{"formula": "Ag3PdSc4", "sg": "P4/mmm", "xc": "PBEsol", "bulk modulus [GPa]": 99}
{"formula": "CdAg2GeS2Se2", "sg": "Fmm2", "xc": "PBEsol", "remark": "without LO-TO splitting", "top optical phonon [cm⁻¹]": 339}
{"formula": "CdCsSb", "sg": "P4/nmm", "xc": "r²SCAN", "density [g/cm³]": 5.469, "mean distance to the nearest neighbour [Å]": 3.262, "lattice constant a [Å]": 4.972, "lattice constant c [Å]": 9.016, "mean distance from the Sb site to its 4 nearest neighbours [Å]": 2.990, "experiment": "a = 4.888 Å (single crystal, 100 K, single-crystal X-ray diffraction)"}
{"formula": "YZr2Rh3", "sg": "P4/mmm", "xc": "r2SCAN+SOC", "energy of formation [eV per atom]": -0.85}
{"formula": "Y5N4", "sg": "R-3m", "xc": "r2SCAN+D3(BJ)", "remark": "without LO-TO splitting", "top optical phonon [cm⁻¹]": 529}
{"formula": "WFeIrRh", "sg": "I-4m2", "xc": "HSE06", "net moment [μB per atom]": 0.81}
{"formula": "Ga4BP4Sb", "sg": "R3m", "case": "at 3 GPa", "xc": "HSE06", "volume [Å³ per atom]": 19.5}
{"formula": "SnCu2", "sg": "P4/nmm", "xc": "HSE06", "volume [Å³ per atom]": 16.0}
{"formula": "CaLaCu2As2", "sg": "P-3m1", "xc": "PET-OMat-S (machine-learned potential)", "shear modulus (Hill average) [GPa]": 45.32, "Young's modulus (Hill average) [GPa]": 112.3, "elastic constant C11 [GPa]": 154.9, "elastic constant C12 [GPa]": 45.68, "elastic constant C13 [GPa]": 40.94, "elastic constant C33 [GPa]": 97.18}
{"formula": "Y2Co2RhSn", "sg": "C2/m", "xc": "PET-OMat-S (machine-learned potential)", "shear modulus (Hill average) [GPa]": 43.67, "Young's modulus (Hill average) [GPa]": 116.4, "Poisson's ratio (Hill average)": 0.333, "longitudinal speed of sound in a polycrystal [km/s]": 4.672, "transverse speed of sound in a polycrystal [km/s]": 2.340, "elastic Debye temperature [K]": 298.5}
{"formula": "Rb4RuO4", "sg": "C2/m", "xc": "MACE-MPA-0 (machine-learned potential)", "energy of formation [eV per atom]": -1.30}
{"formula": "PdNiB2", "sg": "Pmn21", "xc": "PBEsol", "calculated band gap [eV]": 0.00}